Simulation summary

orthorhombic In$_{4}$AlP$_{4}$Sb (space group Imm2, no. 44), ε$_{biax}$ = +1.5% in the (001) plane | r2SCAN meta-GGA | calculated smallest valence-to-conduction band gap at the same k-point: 0.697 eV
cubic AlYMg$_{2}$ (space group Fm$\bar{3}$m, no. 225) | DFT (PBEsol) | ΔE$_{f}$: -0.1 eV atom⁻¹
tetragonal Pb$_{4}$CaO$_{5}$ (space group I4/m, no. 87) | MACE-MPA-0 (machine-learned potential) (remark: without LO-TO splitting) | highest-frequency Γ mode without LO–TO splitting: 474 cm⁻¹
4H-ZnS, +2% strain along [0001], no Poisson relaxation | DFT (PBEsol) | calculated energy gap: 2.0 eV; vs measured: unstrained ZnS (4H, P63mc): band gap = 3.85 eV
Ti5In4Ge (space group P4/mmm) | rSCAN | D(E) averaged from about 0.2 eV below to about 0.2 eV above E$_{F}$: 0.683 states/eV per atom
BaHOBr (space group P63mc) | r2SCAN meta-GGA | polycrystalline shear modulus in the Voigt-Reuss-Hill approximation: 10.24 GPa | aggregate Young's modulus Y (VRH): 27.65 GPa | elastic tensor component C$_{11}$: 51.41 GPa | elastic tensor component C$_{12}$: 25.83 GPa | elastic tensor component C$_{13}$: 16.29 GPa
tetragonal KHCl$_{2}$ (space group I4/mcm, no. 140) | DFT-LDA | Debye temperature from elastic constants: 278.2 K
orthorhombic Zr$_{2}$NiSi$_{2}$ (space group Immm, no. 71) | DFT-LDA (remark: doubtful: it includes the strain energy of another functional's geometry) | ΔE$_{f}$: -1.0 eV atom⁻¹
orthorhombic TaTe$_{2}$ (space group Fmm2, no. 42) | rVV10 | volume: 28 Å³ per atom; vs measured: TaTe2 (C2/m): volume = 26.32 Å³/atom (diffraction)
rhombohedral Sr$_{3}$Rh$_{7}$Cu$_{2}$ (space group R$\bar{3}$m, no. 166), at 2.5 GPa | HSE12s | D(E) averaged from about 0.4 eV below to about 0.4 eV above E$_{F}$: 0.584 states/eV per atom
tetragonal Zn$_{2}$SnTe$_{4}$ (space group I$\bar{4}$2m, no. 121) | PET-OMAD-S (machine-learned potential) | min. optical phonon freq. at Γ (imag. as negative): 55.70 cm⁻¹
rhombohedral AgBC$_{4}$PN$_{3}$ (space group R3m, no. 160), +2.4% strain along [11$\bar{2}$0], no Poisson relaxation | r2SCAN+D3(BJ) (remark: doubtful) | electron effective mass: 3.54 m₀
CuInCl4 (space group C2/m) | r2SCAN+D3(BJ) | theoretical density: 3.910 g/cc | ⟨d$_{NN}$⟩: 2.512 Å | a: 11.77 Å | unit cell dimension b: 3.703 Å | cell length c: 6.336 Å | angle β between the conventional lattice vectors a and c: 100.2 deg
monoclinic CoIrGe$_{2}$ (space group P2$_{1}$, no. 4), +1.6% strain along [001], no Poisson relaxation | r2SCAN meta-GGA | ⟨d$_{NN}$⟩: 2.343 Å | minimum first-shell distance around Co: 2.301 Å | distance from cobalt to the furthest atom in its first coordination sphere: 3.056 Å
In2NSb (space group P3m1) | r2SCAN meta-GGA | ΔE$_{f}$: 0.1 eV atom⁻¹
rhombohedral CrRuIrGa (space group R3m, no. 160), -1% uniaxial deformation along [1$\bar{1}$00] | HSEsol (remark: doubtful: the result may have an error that comes from the set-up or the analysis) | maximum spin magnetic moment on a single atom: 2.629 μB
tetragonal PbSrTi$_{2}$O$_{6}$ (space group P4/mmm, no. 123), at 6 GPa | r2SCAN meta-GGA | a: 3.887 Å | cell length c: 7.780 Å | theoretical density: 6.873 g/cc | ⟨d$_{NN}$⟩: 2.100 Å
orthorhombic Ag$_{7}$Al (space group Pmmm, no. 47) | HSE06 hybrid DFT (remark: doubtful: it includes the strain energy of another functional's geometry) | ΔE$_{f}$: 0.0 eV atom⁻¹
rhombohedral KNaSrCaI$_{6}$ (space group R3, no. 146), +2% strain along [11$\bar{2}$0], no Poisson relaxation | HSEsol | calculated energy gap: 4.8 eV
orthorhombic AlSb (space group Cmcm, no. 63) | HSE06+D3(BJ) | calculated energy gap: 0.0 eV; vs measured: AlSb (F-43m): band gap = 1.6 eV (300 K)
InAl4P4As (space group Imm2) | SOGGA11 | polycrystalline transverse sound velocity: 3.268 km/s | Debye temperature from elastic constants: 389.2 K
C2ClNO (space group P-1), at 1 GPa | r2SCAN+D3(BJ) (remark: doubtful) | orientationally averaged effective hole mass (harmonic average): 3.919 m₀
C14H14N4O4 (space group P-1) | rVV10 | calculated smallest valence-to-conduction band gap at the same k-point: 1.658 eV
orthorhombic CdPbO$_{2}$ (space group Pmm2, no. 25), at 8 GPa | HSE06+D3 | calculated smallest valence-to-conduction band gap at the same k-point: 2.227 eV